First-principles data

With HSE06, we obtain for monoclinic CsNaO<sub>3</sub>Th [P2<sub>1</sub>/m, #11] a calculated band gap of 4.30 eV.
With HSE06, we obtain for Eu3Re2O10 [C2/m] a calculated band gap of 0.00 eV.
Calculations on hexagonal Br<sub>3</sub>CoRb [P6<sub>3</sub>/mmc, #194] with HSE06 yield a calculated band gap of 3.71 eV.
With r2SCAN, we obtain for orthorhombic AlFe [Imma, #74] a calculated band gap of 0.00 eV. In the lab, AlFe (Pm-3m) shows a band gap of 0 eV (metallic, no gap).
Calculations on tetragonal GeMgRb<sub>2</sub>Te<sub>4</sub> [I-42m, #121] with HSE06 yield a calculated band gap of 1.52 eV.
With r2SCAN+rVV10, we obtain for cubic Fr<sub>2</sub>LiCmI<sub>6</sub> [Fm-3m, #225] a calculated band gap of 2.79 eV.
With HSE06, we obtain for TlNiCrS3 [P21/m] a calculated band gap of 0.00 eV.
Calculations on trigonal Br<sub>6</sub>K<sub>2</sub>U [P-31m, #162] with HSE06 yield a calculated band gap of 3.10 eV.
With HSE06, we obtain for orthorhombic CaO<sub>3</sub>Ru [Cmcm, #63] a calculated band gap of 1.78 eV. Experiment gives CaO3Ru (Pnma) a band gap of 0 eV (a metal, no gap).
Calculations on Cs2SrCaBr6 [Fm-3m] with r2SCAN+rVV10 yield a calculated band gap of 5.01 eV.
Calculations on cubic Ba<sub>2</sub>O<sub>6</sub>ReSm [Fm-3m, #225] with HSE06 (remark: 4f levels left out) yield a calculated band gap of 0.72 eV.
Calculations on monoclinic BaO<sub>8</sub>P<sub>2</sub>Zn<sub>2</sub> [P2<sub>1</sub>/c, #14] with HSE06 yield a calculated band gap of 6.12 eV.
With HSE06, we obtain for ThPu2N4 [Cmcm] a calculated band gap of 0.00 eV.
With HSE06, we obtain for rhombohedral BrHPaS [R3m, #160] a calculated band gap of 2.10 eV.
With r2SCAN+rVV10, we obtain for C11H10ClNO3 [P21] a calculated band gap of 2.94 eV.
With HSE06, we obtain for NaScF4 (sodium scandium fluoride) [P31] a calculated band gap of 8.83 eV.
With HSE06, we obtain for monoclinic C<sub>2</sub>H<sub>8</sub>N<sub>10</sub> [P2<sub>1</sub>/c, #14] a calculated band gap of 5.52 eV.
Calculations on monoclinic AsFeSe [P2<sub>1</sub>, #4] with HSE06 yield a calculated band gap of 1.63 eV. When AsFeSe (P21/c) is measured, the band gap is 0.6 eV (Arrhenius slope of resistivity).
With HSE06, we obtain for NaPuH2Br8 [#2] a calculated band gap of 1.52 eV.
Calculations on rhombohedral CeRbSe<sub>2</sub> [R-3m, #166] with HSE06 yield a calculated band gap of 3.03 eV.
With r2SCAN, we obtain for tetragonal Ba<sub>9</sub>CaSr<sub>2</sub> [P4/mmm, #123] a calculated band gap of 0.00 eV.
Calculations on triclinic AtCl<sub>6</sub>Se<sub>6</sub>W [P-1, #2] with HSE06 yield a calculated band gap of 1.20 eV.
Calculations on rhombohedral Se<sub>10</sub>VW<sub>4</sub> [R3m, #160] with HSE06 yield a calculated band gap of 0.08 eV.
Calculations on orthorhombic F<sub>16</sub>Ga<sub>2</sub>Sr<sub>5</sub> [Ccce, #68] with r2SCAN yield a calculated band gap of 7.35 eV.
With GW (G0W0 from r2SCAN), we obtain for cubic Cl<sub>6</sub>NaRb<sub>2</sub>Tm [Fm-3m, #225] (remark: 4f levels left out) a calculated band gap of 8.33 eV.
Calculations on monoclinic BiO<sub>2</sub>Tl [C2/c, #15] with HSE06 yield a calculated band gap of 1.76 eV.
Calculations on monoclinic ClLiO<sub>3</sub>S [C2/m, #12] with HSE06 yield a calculated band gap of 6.44 eV.
Calculations on monoclinic AcNbO<sub>6</sub>Ra<sub>2</sub> [C2/m, #12] with HSE06 yield a calculated band gap of 4.47 eV.
With HSE06, we obtain for Ni3PdO6 [R3] a calculated band gap of 1.66 eV.
With HSE06, we obtain for monoclinic Cu<sub>3</sub>F<sub>12</sub>InK<sub>2</sub> [C2/m, #12] a calculated band gap of 0.00 eV.
Calculations on trigonal CsKRbSb [P-3m1, #164] with HSE06 yield a calculated band gap of 0.83 eV.
With HSE06, we obtain for monoclinic NiO<sub>6</sub>Se<sub>2</sub> [P2<sub>1</sub>/c, #14] a calculated band gap of 2.33 eV.